compound, symmetry, system, theory, remark, result, experiment
orthorhombic ordered Sn0.25Si0.75O2, "Immm, No. 71", -2% isotropic strain within the (001) plane, rigid-ion Morse (force field), -, "energy relative to the unstrained cell 16.24 meV/atom; mean in-plane stress, positive in tension -14.58 GPa", -
layered hexagonal AlN, P63/mmc, at 10 GPa, MACE-MPA-0+D3(BJ) (machine-learned potential), -, volume 9 Å³ per atom, AlN (P63mc) at ambient pressure: volume 10.43 Å³/atom (diffraction)
monoclinic ordered GeS0.125Se0.875, "Pm, No. 6", +2.4% isotropic strain within the (001) plane, rev-vdW-DF2, -, volume 24 Å³ per atom, -
W2MoS6, -, sheet, HSE06@PBE, -, computed band gap 2.5 eV, -
tetragonal CaO6Sn2Sr, "P4/mmm, No. 123", -, PBEsol, -, density 5.801 g/cm³; mean distance to the nearest neighbour 2.183 Å; lattice constant a 4.042 Å; lattice constant c 8.081 Å; mean distance from the Sn site to its 6 nearest neighbours 2.021 Å, -
monoclinic AgH2LiO2, "Pm, No. 6", under an applied pressure of 16 GPa, RPBE, -, volume 9 Å³ per atom, -
monoclinic LuZr, "Cm, No. 8", -, PBEsol, -, density of states within about 0.2 eV of the Fermi level 1.208 states/eV per atom, -
4H-Ge, -, -, GFN1-xTB (tight binding), -, elastic constant C44 27.37 GPa; Poisson's ratio (Hill average) 0.304; Vickers hardness (empirical estimate) 4.760 GPa; longitudinal speed of sound in a polycrystal 4.759 km/s; transverse speed of sound in a polycrystal 2.525 km/s; elastic Debye temperature 289.7 K, "Ge (Fd-3m): Knoop hardness 7.65 GPa, longitudinal speed of sound 5.41 km/s, transverse speed of sound 3.26 km/s; Ge (cubic, Fd-3m): Poisson's ratio 0.278; Ge (phase not stated): Debye temperature 374 K (listed as high-temperature value)"
tetragonal C5Hf2Ta3, "I4/mmm, No. 139", -, LDA, -, density of states within about 0.2 eV of the Fermi level 0.290 states/eV per atom, -
monoclinic MoS2Se2W, "Pm, No. 6", -, PBE+D3(BJ), doubtful, mean electron mass 0.55 electron masses, -
orthorhombic NbO4V, "Cmmm, No. 65", -, PBE, -, density of states at the Fermi level 0.513 states/eV per atom; spin polarisation near the Fermi level 82.11 %; largest spin moment on one atom 1.599 μB, -
ScPb2BiS6, Fm-3m, -, PBE, -, density of states within about 0.2 eV of the Fermi level 0.613 states/eV per atom, -
orthorhombic NiPtW2, "Pmmm, No. 47", +0.5% isotropic strain within the (001) plane, PBE, -, volume 15 Å³ per atom, -
tetragonal EuF2S2Zr, "P4mm, No. 99", -, SevenNet-0 (machine-learned potential), without LO-TO splitting, top optical phonon 348 cm⁻¹, -
InN, -, -, PBE, doubtful, shear modulus (Hill average) 52.29 GPa; Young's modulus (Hill average) 137.6 GPa; elastic constant C11 200.8 GPa; elastic constant C12 97.15 GPa; elastic constant C13 77.77 GPa; elastic constant C33 210.4 GPa, "C12 104 GPa (wurtzite, 300 K); InN (P63mc): C11 225 GPa (film, grazing-incidence inelastic x-ray scattering), C13 108 GPa (film, grazing-incidence inelastic x-ray scattering), C33 265 GPa (film, grazing-incidence inelastic x-ray scattering)"
cubic AuTl3, "Pm-3n, No. 223", -, r²SCAN+SOC, doubtful, density of states within about 0.2 eV of the Fermi level 0.376 states/eV per atom, -
InH2F, P4/mmm, -0.5% biaxial strain in the (001) plane, PBEsol, -, lattice constant a 3.747 Å; lattice constant c 4.304 Å; density 3.733 g/cm³; mean distance to the nearest neighbour 1.943 Å; shortest distance from In to its first shell of neighbours 1.874 Å; longest distance from In to its first shell of neighbours 1.874 Å, -
monoclinic ordered Hf0.5Ti0.5N, "C2/m, No. 12", +4.5% isotropic strain within the (100) plane, PBEsol, -, lattice constant a 9.917 Å; lattice constant b 3.228 Å; lattice constant c 5.606 Å; density 9.576 g/cm³; mean distance to the nearest neighbour 2.166 Å; shortest distance from Ti to its first shell of neighbours 2.147 Å, -
rhombohedral Bi3GaO6, "R3, No. 146", -, r2SCAN, -, mean electron mass 1.28 electron masses, -
Cu, Fm-3m, +2.4% uniaxial strain along [111], LDA, -, volume 11 Å³ per atom, unstrained Cu (Fm-3m): volume 11.50 Å³/atom (diffraction)
rhombohedral ordered Ga0.8Al0.2P, "R3m, No. 160", -, LAK, -, mean electron mass 0.35 electron masses, -
TiMo2, I4/mmm, -, PBE, -, volume 16 Å³ per atom, -
trigonal FePd, "P3m1, No. 156", -, MEAM (force field), -, bulk modulus 173 GPa, -
tetragonal C2VZr, "P4/mmm, No. 123", -, PBE, -, "resistivity times mean free path, ρλ (in the basal plane) 12.75 10⁻¹⁶ Ω m²; resistivity times mean free path, ρλ (along c) 7.766 10⁻¹⁶ Ω m²", -
monoclinic GeMg2O6Si, "Cc, No. 9", -, r2SCAN, -, mean electron mass 0.44 electron masses, -
S8Sn2TiZr, -, "2D form, biaxially strained in plane by +3%", HSEsol, -, computed smallest direct gap 1.868 eV, -
rhombohedral Al6As, "R-3m, No. 166", -, PW91, -, density of states within about 0.4 eV of the Fermi level 0.358 states/eV per atom, -
NiAs-type MoN, P63/mmc, -1% biaxial strain in the (0001) plane, LDA, -, density of states within about 0.2 eV of the Fermi level 0.458 states/eV per atom; mean Fermi velocity 7.103 10⁵ m/s, -
orthorhombic LiMn2NaS4, "Pmm2, No. 25", -, vdW-DF2, not the ground state, net moment 1.0 μB per atom, -
orthorhombic MgO4Se, "Cmcm, No. 63", +3% isotropic strain within the (001) plane, PBE, -, longest distance from Mg to its first shell of neighbours 2.216 Å; strain normal to the (001) plane -1.833 %, -
tetragonal O5Rb2Sn2, "P4/mmm, No. 123", -, PBEsol, -, volume 16 Å³ per atom, -
monoclinic HfO2, "C2/m, No. 12", -, PBEsol, -, volume 14 Å³ per atom, HfO2 (P21/c): volume 11.53 Å³/atom (diffraction)